{"formula": "Ge3Si3N8", "sg": "P31c, trigonal", "xc": "GGA-PBEsol", "calculated E_g^dir [eV]": 3.605}
{"formula": "Na2PdC2", "sg": "P-3m1, trigonal", "case": "+2.4% biaxial strain in the (0001) plane", "observed": "unstrained Na2PdC2 (P-3m1): smallest direct gap 2.09 eV (powder, diffuse reflectance)", "xc": "WC", "calculated E_g^dir [eV]": 0.850}
{"formula": "KGeI3", "sg": "Pm-3m", "xc": "B3LYP", "calculated E_g^dir [eV]": 1.268}
{"formula": "WO3", "sg": "Pm-3m", "case": "+3% uniaxial strain along [111]", "observed": "unstrained WO3 (P21/c): smallest direct gap 3.5 eV (direct optical gap, photoelectrochemical)", "xc": "GGA-PBE", "calculated E_g^dir [eV]": 1.563}
{"formula": "WMoSe3Te", "sg": "P3m1, trigonal", "case": "-4.5% uniaxial strain along [1-100], other dimensions held", "xc": "HSE06@PBE", "calculated E_g^dir [eV]": 1.457}
{"formula": "Hf3ZrO8", "sg": "P-4m2", "xc": "GW (G0W0 from PBEsol)", "calculated E_g^dir [eV]": 6.061}
{"formula": "W2MoO9", "sg": "Cmmm", "case": "-1.5% biaxial strain in the (100) plane", "xc": "GGA-PBEsol", "calculated E_g^dir [eV]": 0.991}
{"formula": "W4S5Se3", "sg": "Cm", "case": "Cm order with 40% unlike pairs", "xc": "GGA-PBE", "calculated E_g^dir [eV]": 1.460}
{"formula": "wurtzite ZnO", "sg": "P63mc", "case": "+1.5% shear strain between [11-20] and [0001]", "observed": "unstrained ZnO (P63mc): band gap 3.44 eV (0 K, direct)", "xc": "GW (G0W0 from PBE)", "calculated E_g^dir [eV]": 2.073}
{"formula": "YAlSe3", "sg": "R-3c", "xc": "AM05", "calculated E_g^dir [eV]": 0.759}
{"formula": "In4Te2SeS", "sg": "P3m1, trigonal", "xc": "HSE06@PBE", "calculated E_g^dir [eV]": 0.278}
{"formula": "Ga3PAsSb", "sg": "P3m1, trigonal", "xc": "PBE0", "calculated E_g^dir [eV]": 1.111}